First-principles data

Calculations on DyCu₇Al₅ [No. 44] with r²SCAN yield a ΔEf of -0.26 eV atom⁻¹.

Calculations on CaSn₂P₂ [No. 194] with r2SCAN+rVV10 yield a ΔEf of -0.55 eV atom⁻¹.

Calculations on the (001) surface of TaMo₄Si₃ [No. 140] with r²SCAN yield a vacuum work function of 4.10 eV.

Calculations on LuZrCN [No. 123] with r²SCAN yield a mass density of 9.20 g cm⁻³, a decomposition energy (negative if stable) of 54 meV per atom, a cohesive energy Ec of 7.06 eV atom⁻¹ and a DOS at the Fermi level of 0.07 per eV per atom.

When YIr3B2 (C2/m) is measured, the volume is 13.18 Å³/atom (diffraction). With DFT-LDA, we obtain for YIr₃B₂ [No. 191] a cell volume per atom of 12.9 Å³/atom.

With r2SCAN+rVV10, we obtain for the (130) surface of Rb₂KGdI₆ [No. 5] an E_surf of 0.22 J/m².

Calculations on Cu₂GeTeSe₂ [No. 44] with r2SCAN+rVV10 yield a mass density of 5.88 g cm⁻³, a decomposition energy (negative if stable) of 12 meV per atom, a cohesive energy Ec of 3.59 eV atom⁻¹ and a DOS at the Fermi level of 0.03 per eV per atom.

With r²SCAN, we obtain for Pt₅In [No. 65] a shear modulus G of 59 GPa and an elastic modulus of 164 GPa.

Calculations on the (2-1-13) surface of Zr4O [R-3] with r2SCAN+rVV10 yield an E_surf of 2.12 J/m².

With r²SCAN, we obtain for W3MnB4 [Pmm2] a K0 of 318 GPa.

With a hydrogen-like model (on r2SCAN's band mass), we obtain for Cᵢ in bismuth oxytelluride [No. 139] (remark: a hydrogen-like estimate) a defect donor level below the conduction band edge of 0.00 eV and a deepest defect energy level (above the VBM or below the CBM, whichever is closer) of 0.00 eV.

With r²SCAN, we obtain for the (310) surface of CaCu₄Sn₂ [No. 140] (remark: on (310), C next to Cu, O to Ca and Cu) a final-state energy for CO₂ dissociation onto adjacent sites (r2SCAN) of -1.83 eV.

Calculations on ordered KMg₀.₅Zn₀.₅F₃ [No. 123] with r²SCAN yield a mass density of 3.62 g cm⁻³, a decomposition energy (negative if stable) of 1 meV per atom and a cohesive energy Ec of 4.22 eV atom⁻¹.

Calculations on gadolinium oxyhydride [No. 62] with HSE yield a computed band gap Eg of 3.85 eV.

Calculations on the (110) surface of Ti3AuN [Pm-3m] with r²SCAN yield a vacuum work function of 3.27 eV.

With r2SCAN+rVV10, we obtain for TiMo3As4 [Pm] a ΔEf of -0.49 eV atom⁻¹.